[hybrid DFT (HSE06)] Mo-Rh-Ni compound Mo2RhNi (Pmmm), (110) surface plane, slab thickness = 8.8 Å (remark: doubtful: it includes the strain energy of another functional's geometry): surface energy σ = 2.65 J m-2
[r²SCAN-L] PdF4 (Fdd2), (100) surface, 13.8 Å film: ionization potential (IP) = 8.64 eV
[optB88-vdW] MgSe2 (magnesium selenide) (Pnnm): theoretical width of the largest electronic gap close to EF = 1.160 eV, theoretical ε(lowest unoccupied) − ε(highest occupied) = 1.160 eV
[DFT (PBEsol)] La3CoGaS7 (lanthanum cobalt gallium sulfide) (P6_3): highest spin magnetic moment among all atomic sites = 0.785 μB
[HISS] Ca-Mg-Au-Al compound Ca2MgAu3Al4 (P-4m2): DOS within ~0.4 eV of EF = 0.406 states/eV per atom
[hybrid DFT (HSE06)] Ag2Zn3Al2 (C2/m): DOS within ~0.4 eV of EF = 0.276 states/eV per atom
[DFT (r2SCAN)] Pd-Ag compound Pd5Ag7 (C2/m), (100) surface plane, slab thickness = 6.4 Å: avg. NN distance rNN = 2.794 Å, film thickness measured between the outermost atomic centers = 4.892 Å, closest atom–atom distance = 2.738 Å
[DFT (PBEsol)] CoNiCu6 (R3m), (11-20) surface, 6.2 Å film: surface energy σ = 2.12 J m-2
[DFT (PBEsol)] Ca-Pt-Al compound CaPt3Al2 (P6/mmm): volume per atom = 17.4 Å³/atom
[r²SCAN+rVV10] MoTe2 (P-6m2), Ta substituting for Mo (site 2 of 3), 1 in 12: theoretical width of the largest electronic gap close to EF = 0.660 eV, theoretical ε(lowest unoccupied) − ε(highest occupied) = 0.000 eV [lab value: undoped MoTe2 (2H, P63/mmc): band gap = 0.88 eV (300 K, infrared measurement at ambient conditions)]
[DFT (LDA)] K-Cd-Bi compound K4CdBi2 (R-3m), (11-20) surface plane, slab thickness = 15.2 Å: conduction band minimum below the vacuum level = 3.12 eV
[DFT (PBEsol)] Pt6ZnSb (platinum zinc antimonide) (P4/mmm): DOS within ~0.4 eV of EF = 0.489 states/eV per atom
[DFT (PBEsol)] L10 PtMn, niobium atom occupying a manganese lattice site, 1-in-16 replacement (remark: doubtful: the run may have ended in a false, metastable or unconverged electronic or spin state): DOS within ~0.4 eV of EF = 0.620 states/eV per atom
[r²SCAN+rVV10] In4Ga4Se7Te (Pm): theoretical width of the largest electronic gap close to EF = 0.865 eV, theoretical ε(lowest unoccupied) − ε(highest occupied) = 0.865 eV
[DFT (PBEsol)] cubic BaZrO3, calcium atom occupying a barium lattice site, 1-in-7 replacement: substitution energy = 0.72 eV
[DFT (r2SCAN)] SrLa2Cu6 (P6/mmm): lattice constant a = 7.426 Å, cell length c = 3.968 Å, mass density = 6.543 g/cc, avg. NN distance rNN = 2.688 Å, average distance between Cu and its 3 nearest neighbours = 2.475 Å
[DFT (r2SCAN)] Mg-Pt-Pd-Zn compound Mg3PtPd2Zn3 (P-62m), cadmium atom occupying a zinc lattice site, 1-in-9 replacement: lattice constant a = 7.535 Å, cell length c = 2.887 Å, average distance from the dopant site to its 13 nearest neighbors = 2.903 Å, volume change per atom = 1.500 %
[hybrid DFT (HSE06)] Ni5GeSi (P4/mmm), zinc atom occupying a germanium lattice site, 1-in-4 replacement: substitution energy = 1.08 eV
[HISS] Y-Pt-Sn compound YPt2Sn (P6_3/mmc): theoretical energy gap = 0.00 eV
[DFT (r2SCAN)] Zr4CuSe4S4 (F-43m), (001) surface plane, slab thickness = 15.6 Å: theoretical energy gap = 0.00 eV
[rMS-RPBEl] CeCo2Ge2 (cerium cobalt germanide) (I4/mmm), (100) surface plane, slab thickness = 4.0 Å (remark: doubtful: it includes the strain energy of another functional's geometry): surface energy σ = 1.34 J m-2
[MS-B86bl] HfTe4 (hafnium telluride) (C2/c): DOS within ~0.4 eV of EF = 0.255 states/eV per atom
[DFT (PBEsol)] Zn5Cd3S8 (zinc cadmium sulfide) (Cm): ΔHf = -0.72 eV atom⁻¹
[hybrid DFT (HSE06)] TlO3Cl (R3m), neutral thallium vacancy, 35-atom supercell, elemental reference states (remark: doubtful: it includes the strain energy of another functional's geometry): formation enthalpy = 3.54 eV